Simulation summary

crystal	symmetry	case	theory	result	lab value
wolframite-type ScNbO4	P2/c	As substituting for Sc, 1 in 4	HSE06	cell parameter a 4.838 Å; b-axis length 5.684 Å; unit-cell edge length c 5.155 Å; avg. dopant–NN distance (6 neighbors) 2.176 Å; volumetric strain based on volume per atom 2.143 %	-
LaPtBN	P4/nmm	-	r2SCAN	cell parameter a 3.837 Å; unit-cell edge length c 7.868 Å; ρ_calc 10.29 g/cm^3; average distance from each atom to its closest neighbor 1.926 Å; minimum interatomic distance 1.439 Å	a = 3.824 Å